P2Se5 [Fdd2] | r2SCAN+rVV10 | V/N 29.2 Å³/atom; vs lab value: P2Se5 (P21/c): volume = 26.97 Å³/atom (295 K, diffraction)